Calculated properties

Sn₂GeSb in #8 was studied in PET-MAD-S 1.6 (machine-learned potential), where its average volume per atom equals 26.0 Å3/atom.

Within SevenNet-0+D3(BJ) (machine-learned potential), w-InN is found to have an elastic constant C44 of 41.96 GPa, a ν_VRH of 0.326, a Vickers hardness predicted by an empirical model of 7.109 GPa, a v_L (polycrystal) of 5.174 km/s, a polycrystalline transverse sound velocity of 2.630 km/s and a Debye temperature Θ_D from the average sound velocity of 350.4 K. In experiments on it, the Knoop hardness is 1140 kgf/mm² (wurtzite) and the Debye temperature is 660 K (298 K). In experiments on InN (P63mc), the C44 is 55 GPa (film, grazing-incidence inelastic x-ray scattering).